With r2SCAN, we obtain for monoclinic Ga₄In₂AuAgLa₂ (C2, monoclinic) (ε_biax = +1.6% in the (001) plane, all other strains zero) a nearest-neighbor distance averaged over all atoms of 2.753 angstrom, a shortest Au–neighbor distance in the first coordination shell of 2.519 angstrom and a longest center-to-vertex distance in the Au coordination polyhedron of 2.735 angstrom.
Calculations on CrB-type nickel monoboride with PBEsol yield a bulk modulus K of 283 GPa.
Calculations on rhombohedral W₂N (ditungsten nitride) (R3̄m, rhombohedral) (pressure: 8 GPa) with PET-OMat-S (machine-learned potential) (remark: without LO-TO splitting) yield a highest Γ-point phonon frequency of 641 cm⁻¹.
Calculations on Ba2Pd2SiGe5 (Amm2) with PBEsol yield a V/N of 21 Å^3/atom.
Calculations on rhombohedral MgRbK₃As₂ (R3m, rhombohedral) with PBEsol yield an effective mass of electrons of 0.18 m_e.
With optPBE-vdW, we obtain for tetragonal Nb₂LaBaO₆ (P4/mmm, tetragonal) a V/N of 14 Å^3/atom.
With HISS+SOC, we obtain for trigonal Ba₂BO₃Br (P3̄m1, trigonal) a shear modulus (VRH average) of 22.65 GPa, a polycrystalline Young's modulus (Hill) of 58.85 GPa, an elastic stiffness constant C11 of 107.5 GPa, an elastic stiffness constant C12 of 47.75 GPa, an elastic stiffness constant C13 of 24.46 GPa and an elastic stiffness constant C33 of 59.99 GPa.
With MACE-MPA-0 (machine-learned potential), we obtain for monoclinic Be₂Si₂P₃Sb (C2, monoclinic) a shear modulus (VRH average) of 46.13 GPa, a polycrystalline Young's modulus (Hill) of 116.5 GPa, a highest Γ-point phonon frequency of the simulation cell of 526.9 cm⁻¹, a Voigt-Reuss-Hill Poisson ratio ν_VRH of 0.263, a longitudinal wave velocity of the polycrystalline aggregate of 6.654 km s⁻¹ and a transverse wave speed cT in a polycrystalline solid of 3.776 km s⁻¹.
Calculations on orthorhombic ZnCuAuAg (Pmmm, orthorhombic) with PBEsol yield a lowest zone-center optical phonon frequency (negative if imaginary) of 91.10 cm⁻¹.
With SCAN+rVV10, we obtain for orthorhombic CdBa₂O₃ (Immm, orthorhombic) an effective mass of electrons of 0.38 m_e.
Calculations on CdHgSnSiBi4 (I-4) with r2SCAN yield a computed electronic band gap of 0.0 eV.
With r2SCAN+D3(BJ), we obtain for trigonal In₂Te (P3̄m1, trigonal) a density of states within about 0.2 eV of the Fermi energy of 0.297 states/eV per atom.
Calculations on tetragonal CuPS₃ (P4₂/mnm, tetragonal) (uniaxial ε_[001] = +3.6%, ε⊥ = 0) with r2SCAN+D4 yield an ε(0) of 9.
Calculations on monoclinic AlZn₃Y₂ (Cm, monoclinic) with HSE06 yield a density of states within about 0.2 eV of the Fermi energy of 0.424 states/eV per atom.
With HSE06, we obtain for hexagonal MoN (molybdenum mononitride) (P6₃/mmc, hexagonal) (-0.75% [0001] uniaxial strain) a V/N of 10 Å^3/atom. Experiment gives unstrained MoN (P63mc) a volume of 10.01 Å³/atom (diffraction).
Calculations on hexagonal Cu₂Hf (P6/mmm, hexagonal) (ε_biax = +1.5% in the (0001) plane) with HSE06 yield a computed electronic band gap of 0.0 eV.
Calculations on cubic AlLu (Pm3̄m, cubic) with r2SCAN yield a density of states within about 0.2 eV of the Fermi energy of 0.372 states/eV per atom, an average vF of 7.057 10⁵ m/s, a shear modulus (VRH average) of 41.43 GPa, a polycrystalline Young's modulus (Hill) of 104.3 GPa, an elastic stiffness constant C11 of 90.76 GPa and an elastic stiffness constant C12 of 62.86 GPa.
With PBEsol, we obtain for triclinic Sn₄S₇O (P1, triclinic) (remark: without LO-TO splitting) a highest Γ-point phonon frequency of 691 cm⁻¹.
With LDA, we obtain for cubic GaNiPdHf (F4̄3m, cubic) a lowest zone-center optical phonon frequency (negative if imaginary) of 94.14 cm⁻¹.
With OFR2, we obtain for hexagonal WN (tungsten mononitride) (P6₃mc, hexagonal) a V/N of 10 Å^3/atom. Experimentally, WN (P-6m2) has a volume of 10.23 Å³/atom (diffraction).
Calculations on orthorhombic MgPt₃O₆ (Cmmm, orthorhombic) with PBEsol yield a lowest zone-center optical phonon frequency (negative if imaginary) of 130.3 cm⁻¹, an average lattice thermal conductivity at 300 K of 33.61 W/m·K and a direction-averaged lattice contribution to the thermal conductivity at 300 K with every element isotopically pure of 34.11 W/m·K.
Calculations on IrPt2 (I4/mmm) with r2SCAN yield a computed electronic band gap of 0.0 eV.
Calculations on tetragonal CaGa₂Se₄ (calcium selenogallate) (P4̄2m, tetragonal) with r2SCAN yield a lowest zone-center optical phonon frequency (negative if imaginary) of 64.41 cm⁻¹.
Calculations on hexagonal Li3P (P63/mmc) (at 3 GPa) with r2SCAN yield a c-axis lattice parameter of 7.361 angstrom, a density of 1.583 g/cm3, a nearest-neighbor distance averaged over all atoms of 2.409 angstrom, a shortest P–neighbor distance in the first coordination shell of 2.384 angstrom, a longest center-to-vertex distance in the P coordination polyhedron of 2.677 angstrom and a (V − V0)/V0 of -6.365 %. Experimentally, Li3P (Na3As type, P63/mmc) at ambient pressure has a = 4.26, c = 7.58 Å. Experimentally, Li3P (hexagonal, P63/mmc) at ambient pressure has a density of 1.44 g/cm³ (calculated from X-ray cell).
With MACE-MPA-0 (machine-learned potential), we obtain for orthorhombic ZnNi₄La (Cmmm, orthorhombic) a bulk modulus K of 116 GPa.
Calculations on tetragonal KCsTe (P4/nmm, tetragonal) with r2SCAN yield a computed electronic band gap of 2.5 eV.
With modified Tersoff (force field), we obtain for Si (Ia-3) (+3% uniaxial strain along [001]) a lowest zone-center optical phonon frequency (negative if imaginary) of 113.9 cm⁻¹.
Calculations on trigonal Ti₃C₂N (P3̄m1, trigonal) (+1.6% [11̄00] uniaxial strain) with r2SCAN yield a lowest zone-center optical phonon frequency (negative if imaginary) of 175.2 cm⁻¹.
Calculations on tetragonal Sn₃MgO₄ (I4mm, tetragonal) with rVV10 yield an effective mass of electrons of 0.37 m_e.
Calculations on tetragonal AlNbO₄ (aluminium niobate) (I4̄m2, tetragonal) (initially of Imm2 symmetry) with r2SCAN+D3(BJ) yield a ΔEf of -3.0 eV/atom.
With AM05, we obtain for triclinic InAuSr (P1̄, triclinic) a V/N of 26 Å^3/atom.
Calculations on trigonal AlScN₂ (P3m1, trigonal) with r2SCAN (remark: without LO-TO splitting) yield a highest Γ-point phonon frequency of 690 cm⁻¹.